Zn4SSeTe2 [P3m1]
functional: PET-OMat-S (machine-learned potential)
formation energy: -0.57 eV per atom

Pb2ZrRuO6 [P4/mmm]
functional: DFT-LDA
remark: doubtful: it includes the strain energy of another functional's geometry
formation energy: -1.96 eV per atom

CoCu3Al3 [Imm2]
functional: MACE-MPA-0 (machine-learned potential)
formation energy: -0.20 eV per atom

AgCuPdSn [Pm]
functional: PET-OMat-S (machine-learned potential)
formation energy: -0.17 eV per atom

TiCr2NbO8 [Cmmm]
functional: DFT-LDA
remark: doubtful: it includes the strain energy of another functional's geometry
formation energy: -2.67 eV per atom

AgCrSSe [R3m]
functional: MACE-MPA-0 (machine-learned potential)
formation energy: -0.41 eV per atom

PbSrZr2O6 [P4/mmm]
functional: DFT (PBEsol)
formation energy: -2.90 eV per atom

LiPSe2 [Cc]
functional: WC
formation energy: -0.56 eV per atom

MgSnO2 [P4mm]
functional: PBE+D3(BJ)
formation energy: -1.78 eV per atom

TiNbCo4Al2 [Pmm2]
functional: PET-OMat-S (machine-learned potential)
formation energy: -0.28 eV per atom

NaBi2NbO6 [P4mm]
functional: SevenNet-l3i5 (machine-learned potential)
formation energy: -1.68 eV per atom

HfSiO4 [P2_1]
functional: MACE-MPA-0 (machine-learned potential)
formation energy: -3.19 eV per atom
observed: HfSiO4 (hafnon (zircon structure), I41/amd): formation enthalpy = -2050.6 kJ/mol, or -3.5422 eV/atom (298 K, drop solution calorimetry)

PbSi3CGe3 [R3m]
functional: r2SCAN meta-GGA
formation energy: 0.38 eV per atom

HgS [P6_3mc]
functional: vdW-DF-C09
formation energy: -0.36 eV per atom
observed: HgS (phase not stated): formation enthalpy = -58.2 kJ/mol (298 K)

Sb4Ga3As7 [R3m]
functional: DFT (PBE)
formation energy: -0.04 eV per atom

BaAl2HfO6 [R32]
functional: DFT (PBEsol)
formation energy: -2.99 eV per atom

GdCu3In3 [Pmmn]
functional: PBE+U
formation energy: -0.19 eV per atom

Pt2Cd3Sn [R3m]
functional: optB88-vdW
formation energy: -0.26 eV per atom

SnSi2CGe2 [P3m1]
functional: DFT (PBEsol)
remark: doubtful: the cell's symmetry or starting geometry may have kept it from a lower structure
formation energy: 0.47 eV per atom

AgC12 [P6/mmm]
functional: rev-vdW-DF2
formation energy: 0.14 eV per atom

Sb2Se3 [Pnnm]
functional: revPBE+D3(BJ)
remark: doubtful: it includes the strain energy of another functional's geometry
formation energy: -0.23 eV per atom
observed: Sb2Se3 (orthorhombic, Pnma): formation enthalpy = -127.6 kJ/mol (298 K)

CaZnO2 [Cm]
functional: BLYP
remark: doubtful: it includes the strain energy of another functional's geometry
formation energy: -2.47 eV per atom

Pb2RuNbO6 [P4/mbm]
functional: DFT (PBEsol)
remark: doubtful: it includes the strain energy of another functional's geometry
formation energy: -1.69 eV per atom

W2Zr2Se7Te [P3m1]
functional: DFT (PBE)
remark: doubtful: it includes the strain energy of another functional's geometry
formation energy: -0.76 eV per atom

Ga4Al2P3As3 [P3m1]
functional: r2SCAN+D3(BJ)
remark: doubtful: it includes the strain energy of another functional's geometry
formation energy: -0.52 eV per atom

Al4NAs3 [Amm2]
functional: DFT (PBEsol)
formation energy: -0.43 eV per atom

SnHf2SiO8 [Immm]
functional: DFT (PBEsol)
formation energy: -2.87 eV per atom

olivine MgCoSiO4
functional: PBE+U
formation energy: -2.67 eV per atom

chalcopyrite CuInS2 [I-42d]
functional: DFT (PBE)
remark: doubtful: it includes the strain energy of another functional's geometry
formation energy: -0.48 eV per atom
observed: formation enthalpy = -221.7 kJ/mol

TaNbCr2Al2C2 [P3m1]
functional: SevenNet-l3i5 (machine-learned potential)
formation energy: -0.32 eV per atom

Eu2Au2In [P4/mbm]
functional: PBE+U
formation energy: -0.69 eV per atom

beta-Si3N4 [P6_3/m]
functional: RPBE
remark: doubtful: it includes the strain energy of another functional's geometry
formation energy: -1.00 eV per atom
observed: formation enthalpy = -828 kJ/mol (powder, 298.15 K, fluorine combustion calorimetry)